Within HSE06, the (101) surface of Ir3Hf2Mg (No. 123) (12.0 Å film) (remark: doubtful: it includes the strain energy of another functional's geometry) is found to have a surface energy σ of 2.37 J/m².
A Cd-on-Si substitution (CdSi) in C40 chromium disilicide (No. 180) (16.7% Cd) was studied in r²SCAN, where its total magnetization of the cell equals 2 μB and its highest spin magnetic moment among all atomic sites equals 1.789 μB.
Within PET-OMat-S+D3(BJ) (machine-learned potential), Pb substituting for Sb in tetradymite-type Sb2SeTe2 (R-3m) (1 in 14) is found to have an energy of substitution of -0.44 eV.
dimolybdenum carbide (No. 140) was studied in GGA-PBEsol, where its atomic volume equals 11.5 Å^3/atom.
A W-on-Cr substitution (WCr) in FeCrAs (No. 189) (1 in 9) was studied in MACE-MPA-0 (machine-learned potential) (remark: not the ground state), where its energy of substitution equals 0.38 eV.
Within GGA-PBEsol, the (10-11) surface of ZnCuBa2 (No. 194) (11.2 Å film) is found to have an electron work function of 2.31 eV.
Within GGA-PBEsol, Ti5GeSb2 (No. 140) is found to have a calculated E_gap of 0.00 eV.
Within r²SCAN+SOC, Ti5TaSb2 (P-4m2) is found to have an electronic density of states near the Fermi level (within about 0.4 eV) of 1.294 states/eV per atom.
Within GGA-PBEsol, chalcopyrite ZnGeP2 (I-42d) is found to have a GH of 51.30 GPa, an E_Hill of 127.7 GPa, an elastic constant C11 of 130.6 GPa, an elastic constant C12 of 59.08 GPa, an elastic constant C13 of 60.18 GPa and an elastic constant C33 of 130.2 GPa.
Within HSE06, RuPS (P21/c) is found to have a calculated widest DOS gap near the Fermi level EF of 1.336 eV and a calculated HOMO-LUMO gap of 1.336 eV.
Within r²SCAN+rVV10, a neutral Pd vacancy (VPd) in ZnPd4Mn3 (No. 139) (32-atom cell) is found to have an electronic density of states near the Fermi level (within about 0.4 eV) of 0.312 states/eV per atom, a total magnetization of the cell of 0.028 μB and a highest spin magnetic moment among all atomic sites of 4.267 μB.
Se substituting for O (site 3 of 3) in Lu2Si2O7 (C2/m) (1 in 28) was studied in r²SCAN (remark: doubtful: the cell isn't fully relaxed), where its calculated widest DOS gap near the Fermi level EF equals 4.247 eV and its calculated HOMO-LUMO gap equals 4.247 eV. As measured, undoped Lu2Si2O7 (C2/m) has an optical gap of 7.15 eV (10 K, exciton peak in synchrotron VUV luminescence excitation).
Within HSE06, the (10-10) surface of Ga5IrZr3 (No. 189) (11.5 Å film) is found to have an electron work function of 3.69 eV.
Within r²SCAN+D3(BJ), a freestanding sheet of VSCl (No. 12) (1 layer) is found to have an average nearest-neighbor distance ⟨dNN⟩ of 2.352 Å, a thickness d from the bottommost to the topmost atom of 2.922 Å, a lattice parameter a of 3.465 Å and a b lattice parameter of 5.885 Å.
Within r²SCAN, the (110) surface of Ga4Rh5Ta (No. 123) (8.3 Å film) is found to have an electronic density of states near the Fermi level (within about 0.2 eV) of 0.491 states/eV per atom.
A Fe-on-vanadium substitution (Fe_V) (site 3 of 5) in RuV11 (No. 12) (1 in 22) was studied in HSE06 (remark: doubtful: this method may have relaxed the cell to another structure than the given one), where its electronic density of states near the Fermi level (within about 0.4 eV) equals 0.816 states/eV per atom.
The (100) surface of Tl6SePo2 (No. 12) (8.9 Å film) was studied in r²SCAN-L (remark: doubtful: it includes the strain energy of another functional's geometry), where its surface energy σ equals 0.13 J/m².
ScPt7 (Fm-3m) was studied in AM05, where its electronic density of states near the Fermi level (within about 0.4 eV) equals 0.965 states/eV per atom.
A neutral Al vacancy in NdAl3B4O12 (R32) (40-atom cell) was studied in GGA-PBEsol (remark: doubtful), where its calculated HOMO-LUMO gap equals 0.000 eV.
Within r²SCAN+SOC, the (100) surface of RuCeSi3 (No. 107) (6.2 Å film) (remark: doubtful: it includes the strain energy of another functional's geometry) is found to have a surface energy σ of 1.49 J/m².
Within MACE-MPA-0 (machine-learned potential), ScRhAs (P-62m) is found to have a GH of 61.60 GPa, an E_Hill of 162.6 GPa, an elastic constant C11 of 234.5 GPa, an elastic constant C12 of 110.1 GPa, an elastic constant C13 of 115.6 GPa and an elastic constant C33 of 201.5 GPa.
The (001) surface of YAsTe (No. 62) (4.0 Å film) was studied in PET-MAD-S 1.6 (machine-learned potential), where its surface energy σ equals 0.46 J/m².
A freestanding sheet of Zr2Hf3Se10 (No. 12) (2 layers) was studied in r²SCAN+D3(BJ)-ATM, where its IP equals 5.87 eV.
Within PET-MAD-S 1.6 (machine-learned potential), the (010) surface of CaMg5Se6 (C2/m) (11.7 Å film) is found to have a surface energy σ of 0.91 J/m².